Simulation summary

We ran r2SCAN meta-GGA on Ba2H3Br (P-3m1, No. 164) (remark: without LO-TO splitting) and found that its highest optical phonon frequency at Γ is 900 cm^-1. When primitive tetragonal DyRh4B4 is calculated with r2SCAN meta-GGA (remark: without LO-TO splitting), the highest optical phonon frequency at Γ is 758 cm^-1. When Tb2Co(SO4)2(TeO3)2 (P-1, No. 2) is calculated with r2SCAN+U (remark: without LO-TO splitting), the highest optical phonon frequency at Γ is 1162 cm^-1. We ran DFT (PBEsol) on GdAlO3 perovskite (Pnma) (remark: without LO-TO splitting) and found that its highest optical phonon frequency at Γ is 723 cm^-1. We ran r2SCAN meta-GGA on CaRuF6 (R-3) (remark: without LO-TO splitting) and found that its highest optical phonon frequency at Γ is 627 cm^-1. We ran r2SCAN+rVV10 on Sr4GeSe5 (I4, No. 79) (remark: without LO-TO splitting) and found that its highest optical phonon frequency at Γ is 190 cm^-1. When La3ZnO (Imma, No. 74) is calculated with r2SCAN+rVV10 (remark: without LO-TO splitting), the highest optical phonon frequency at Γ is 346 cm^-1. When RbLaS2 (R-3m) is calculated with r2SCAN+rVV10 (remark: without LO-TO splitting), the highest optical phonon frequency at Γ is 246 cm^-1. We ran r2SCAN meta-GGA on Rb2Pb(SeO4)2 (R-3m, No. 166) (remark: has imaginary modes; without LO-TO splitting) and found that its highest optical phonon frequency at Γ is 905 cm^-1. When Sr2CaBN3 (P4/mmm, No. 123) is calculated with r2SCAN meta-GGA (remark: without LO-TO splitting), the highest optical phonon frequency at Γ is 1712 cm^-1. When Ca4Zn3F14 (P-62m, No. 189) is calculated with r2SCAN meta-GGA (remark: has imaginary modes; without LO-TO splitting), the highest optical phonon frequency at Γ is 524 cm^-1. We ran r2SCAN meta-GGA on Mg2ZnN2 (I4/mmm, No. 139) (remark: without LO-TO splitting) and found that its highest optical phonon frequency at Γ is 738 cm^-1. When Y2CuInS4 (Cmcm, No. 63) is calculated with r2SCAN meta-GGA (remark: without LO-TO splitting), the highest optical phonon frequency at Γ is 337 cm^-1. We ran r2SCAN+U on CoFeAlO4 (P4_122, No. 91) (remark: without LO-TO splitting) and found that its highest optical phonon frequency at Γ is 718 cm^-1. When strontium cyanate (R3c, No. 161) is calculated with r2SCAN meta-GGA (remark: without LO-TO splitting), the highest optical phonon frequency at Γ is 1576 cm^-1. We ran r2SCAN+rVV10 on GeSbF5 (P1, No. 1) (remark: without LO-TO splitting) and found that its highest optical phonon frequency at Γ is 589 cm^-1. When dichromium nitride (P-31m, No. 162) is calculated with r2SCAN meta-GGA (remark: without LO-TO splitting), the highest optical phonon frequency at Γ is 625 cm^-1. We ran r2SCAN meta-GGA on Na4Ga3Ge3O12Cl sodalite (remark: without LO-TO splitting) and found that its highest optical phonon frequency at Γ is 876 cm^-1. We ran r2SCAN meta-GGA on Sc3IrO6 (R-3, No. 148) (remark: without LO-TO splitting) and found that its highest optical phonon frequency at Γ is 676 cm^-1. When Pr3SbO7 (Cmcm, No. 63) is calculated with r2SCAN meta-GGA (remark: has imaginary modes; without LO-TO splitting), the highest optical phonon frequency at Γ is 741 cm^-1. We ran r2SCAN meta-GGA on ZnMn2S4 (Fd-3m) (remark: without LO-TO splitting) and found that its highest optical phonon frequency at Γ is 372 cm^-1. When RbNa7Co2O6 (C2/m, No. 12) is calculated with r2SCAN+U (remark: without LO-TO splitting), the highest optical phonon frequency at Γ is 650 cm^-1. We ran r2SCAN meta-GGA on PdSb2O6 (P4_2/mnm, No. 136) (remark: without LO-TO splitting) and found that its highest optical phonon frequency at Γ is 760 cm^-1. When BaSrMnO4 (I4mm) is calculated with r2SCAN+U (remark: without LO-TO splitting), the highest optical phonon frequency at Γ is 520 cm^-1. When Ca5SnS6 (C2/m, No. 12) is calculated with r2SCAN meta-GGA (remark: without LO-TO splitting), the highest optical phonon frequency at Γ is 261 cm^-1. We ran r2SCAN+rVV10 on Bi(HSeO3)(SeO3) (Cc, No. 9) (remark: without LO-TO splitting) and found that its highest optical phonon frequency at Γ is 3178 cm^-1. We ran r2SCAN meta-GGA on barium manganese arsenide (I4/mmm, No. 139) (remark: without LO-TO splitting) and found that its highest optical phonon frequency at Γ is 239 cm^-1. As measured, it has a highest zone-centre phonon of 230 cm⁻¹ (tetragonal ThCr2Si2-type, single crystal, 300 K, infrared reflectivity). When B1 lanthanum monosulfide is calculated with r2SCAN+rVV10 (remark: without LO-TO splitting), the highest optical phonon frequency at Γ is 264 cm^-1. We ran r2SCAN+rVV10 on lead sulfide (Pnma, No. 62) (remark: without LO-TO splitting) and found that its highest optical phonon frequency at Γ is 262 cm^-1. Experiment gives PbS (Fm-3m) a highest zone-centre phonon of 65.04 cm⁻¹ (300 K, zone-centre TO phonon). When BaCaBi4O8 (R3m) is calculated with r2SCAN meta-GGA (remark: has imaginary modes; without LO-TO splitting), the highest optical phonon frequency at Γ is 524 cm^-1. We ran r2SCAN+rVV10 on HfZrSeS5 (Pm, No. 6) (remark: without LO-TO splitting) and found that its highest optical phonon frequency at Γ is 529 cm^-1. When HoPt2In (P6_3/mmc, No. 194) is calculated with r2SCAN meta-GGA (remark: without LO-TO splitting), the highest optical phonon frequency at Γ is 179 cm^-1.